Calculated properties

Calculations on NiFe (Pm-3m, cubic) with GGA-PBE yield a volume of 12 Å³ per atom. In experiments on NiFe (P4/mmm), the volume is 11.49 Å³/atom (diffraction).